Computed values

ordered Hg0.5Cd0.5Se (P3m1), at 1 gigapascals
functional: DFT (PBE)
lattice parameter a: 4.373 angstrom
lattice constant c: 7.143 angstrom
D_calc: 6.610 g/cm³
avg. NN distance rNN: 2.672 angstrom

GeHg2SnO5 (P3m1)
functional: r²SCAN+D3(BJ)
lattice parameter a: 3.054 angstrom
lattice constant c: 16.17 angstrom
D_calc: 8.549 g/cm³
avg. NN distance rNN: 2.148 angstrom
distance from oxygen to the closest atom in its first coordination shell: 1.976 angstrom
maximum first-shell bond length around oxygen: 2.415 angstrom

SrGdCu10 (P6/mmm)
functional: DFT (PBE)
lattice parameter a: 5.170 angstrom
lattice constant c: 8.174 angstrom
D_calc: 7.725 g/cm³
avg. NN distance rNN: 2.597 angstrom

FeB-type TiSi (Pnma), -0.8% (010) biaxial strain
functional: DFT (PBEsol)
lattice parameter a: 6.400 angstrom
unit-cell edge length b: 3.643 angstrom
lattice constant c: 4.924 angstrom
D_calc: 4.394 g/cm³
avg. NN distance rNN: 2.460 angstrom
distance from silicon to the closest atom in its first coordination shell: 2.390 angstrom
measured: TiSi (Pnma): a = 6.55, b = 3.64, c = 4.99 Å (published cell of synthetic TiSi, on the paper's own axes); unstrained TiSi (Pnma): density = 4.21 g/cm³ (X-ray)

NaLaTi2O6 (I-42m), -2.25% uniaxial strain along [001]
functional: DFT (PBEsol)
lattice parameter a: 5.443 angstrom
lattice constant c: 7.621 angstrom
D_calc: 5.202 g/cm³
avg. NN distance rNN: 2.039 angstrom
distance from titanium to the closest atom in its first coordination shell: 1.905 angstrom
maximum first-shell bond length around titanium: 1.956 angstrom

Se (P3121), +1.2% (0001) biaxial strain
functional: PBE+D3(BJ)
lattice parameter a: 4.091 angstrom
lattice constant c: 5.100 angstrom
D_calc: 5.323 g/cm³
avg. NN distance rNN: 2.439 angstrom
distance from selenium to the closest atom in its first coordination shell: 2.439 angstrom
maximum first-shell bond length around selenium: 2.439 angstrom
measured: unstrained Se (hexagonal (metallic), P3121): density = 4.79 g/cm³; unstrained Se (hexagonal, P3121): a = 4.364, c = 4.959 Å (299 K, X-ray diffraction)

TiCrAlC (P3m1), -3% uniaxial strain along [0001]
functional: DFT (PBEsol)
lattice parameter a: 2.939 angstrom
lattice constant c: 25.41 angstrom
D_calc: 4.854 g/cm³
avg. NN distance rNN: 2.161 angstrom
distance from titanium to the closest atom in its first coordination shell: 2.058 angstrom
maximum first-shell bond length around titanium: 2.063 angstrom

quartz (SiO2) (P3221), +1% (0001) biaxial strain
functional: DFT (PBEsol)
lattice parameter a: 5.008 angstrom
lattice constant c: 5.446 angstrom
D_calc: 2.530 g/cm³
avg. NN distance rNN: 1.621 angstrom
distance from silicon to the closest atom in its first coordination shell: 1.621 angstrom
maximum first-shell bond length around silicon: 1.624 angstrom
measured: unstrained SiO2 (alpha quartz, P3121): a = 4.913, c = 5.405 Å (298 K, X-ray powder diffraction); unstrained SiO2 (α-quartz, P3121): density = 2.649 g/cm³ (293 K, X-ray density)

RuNiGe2 (P21)
functional: DFT (PBE)
lattice parameter a: 4.752 angstrom
unit-cell edge length b: 4.827 angstrom
lattice constant c: 4.808 angstrom
D_calc: 9.184 g/cm³
avg. NN distance rNN: 2.444 angstrom
angle β between the conventional lattice vectors a and c: 90.13 degrees

Ti2PtPdSi2 (Pmn21), uniaxially strained by -1.2% along [001]
functional: DFT (r2SCAN)
lattice parameter a: 3.803 angstrom
unit-cell edge length b: 6.362 angstrom
lattice constant c: 7.278 angstrom
D_calc: 8.551 g/cm³
avg. NN distance rNN: 2.465 angstrom
distance from titanium to the closest atom in its first coordination shell: 2.625 angstrom

Ba2La2V4O11 (Cmmm)
functional: PBE+U
lattice parameter a: 8.087 angstrom
unit-cell edge length b: 15.76 angstrom
lattice constant c: 4.049 angstrom

Co2Ni2Al3 (R-3m), -1.2% (0001) biaxial strain
functional: DFT (PBEsol)
lattice parameter a: 2.616 angstrom
D_calc: 6.332 g/cm³
avg. NN distance rNN: 2.452 angstrom
maximum first-shell bond length around cobalt: 2.616 angstrom
perpendicular strain ε⊥ along the (0001) normal: 0.561 %

HfNbP2 (P-6m2), uniaxially strained by +1.5% along [1-100]
functional: DFT (PBEsol)
lattice parameter a: 3.628 angstrom
lattice constant c: 11.88 angstrom
D_calc: 8.250 g/cm³
avg. NN distance rNN: 2.517 angstrom
distance from phosphorus to the closest atom in its first coordination shell: 2.461 angstrom
maximum first-shell bond length around phosphorus: 2.665 angstrom

Ge5Si6C5 (Cm), at 4 GPa
functional: DFT (LDA)
lattice parameter a: 14.84 angstrom
unit-cell edge length b: 3.311 angstrom
lattice constant c: 11.25 angstrom
D_calc: 4.493 g/cm³
avg. NN distance rNN: 1.946 angstrom
distance from carbon to the closest atom in its first coordination shell: 1.843 angstrom

TiNbCSi (R3m), at 10 GPa
functional: DFT (PBE)
lattice parameter a: 3.027 angstrom
lattice constant c: 19.63 angstrom
D_calc: 5.787 g/cm³
avg. NN distance rNN: 2.252 angstrom
distance from niobium to the closest atom in its first coordination shell: 2.166 angstrom
maximum first-shell bond length around niobium: 2.166 angstrom

Cs4Rb2Cr2O7 (P21/c)
functional: PBE+U
lattice parameter a: 7.133 angstrom
unit-cell edge length b: 9.918 angstrom
lattice constant c: 11.95 angstrom
angle β between the conventional lattice vectors a and c: 123.8 degrees

ordered ZrGeSe0.5S0.5 (P4mm)
functional: DFT (LDA)
lattice parameter a: 3.619 angstrom
lattice constant c: 8.091 angstrom
D_calc: 6.875 g/cm³
avg. NN distance rNN: 2.661 angstrom

W2Mn3Si (P63/mmc), uniaxially strained by -2.4% along [0001]
functional: DFT (PBEsol)
lattice parameter a: 4.766 angstrom
lattice constant c: 7.464 angstrom
D_calc: 12.68 g/cm³
avg. NN distance rNN: 2.441 angstrom
distance from silicon to the closest atom in its first coordination shell: 2.345 angstrom
maximum first-shell bond length around silicon: 2.345 angstrom

Li5CrF8 (R-3m)
functional: PBE+U
lattice parameter a: 5.839 angstrom
lattice constant c: 14.79 angstrom

V2CSi (R-3m), +0.75% (0001) biaxial strain
functional: DFT (PBEsol)
lattice parameter a: 2.893 angstrom
lattice constant c: 18.92 angstrom
D_calc: 5.159 g/cm³
avg. NN distance rNN: 2.162 angstrom
distance from silicon to the closest atom in its first coordination shell: 2.645 angstrom
maximum first-shell bond length around silicon: 2.893 angstrom

ordered SnTe0.5S0.5Se, 2D form
functional: DFT (PBE)
lattice parameter a: 3.835 angstrom
unit-cell edge length b: 6.776 angstrom
avg. NN distance rNN: 2.722 angstrom
thickness between the outermost atoms: 3.501 angstrom
distance from selenium to the closest atom in its first coordination shell: 2.730 angstrom
maximum first-shell bond length around selenium: 2.770 angstrom

IrCoTiSi6 (P3m1), at 4.5 GPa
functional: DFT (PBEsol)
lattice parameter a: 3.661 angstrom
lattice constant c: 11.02 angstrom
D_calc: 6.068 g/cm³
avg. NN distance rNN: 2.347 angstrom
average nearest-neighbor distance at the 8-coordinate Ti site: 2.618 angstrom

alpha-Bi2SeO5 (Aem2), uniaxially strained by +1% along [001]
functional: PBE+D3(BJ)
lattice parameter a: 11.33 angstrom
unit-cell edge length b: 16.37 angstrom
lattice constant c: 5.579 angstrom
D_calc: 7.410 g/cm³
avg. NN distance rNN: 1.959 angstrom
distance from selenium to the closest atom in its first coordination shell: 1.717 angstrom
measured: Bi2SeO5 (Aem2): a = 11.425, b = 16.244, c = 5.487 Å (293 K, diffraction, on the paper's own axes)

Fe3GaN (Pm-3m)
functional: DFT (PBEsol)
lattice parameter a: 3.731 angstrom
D_calc: 8.032 g/cm³
avg. NN distance rNN: 2.020 angstrom
measured: a = 3.797 Å (powder, X-ray diffraction)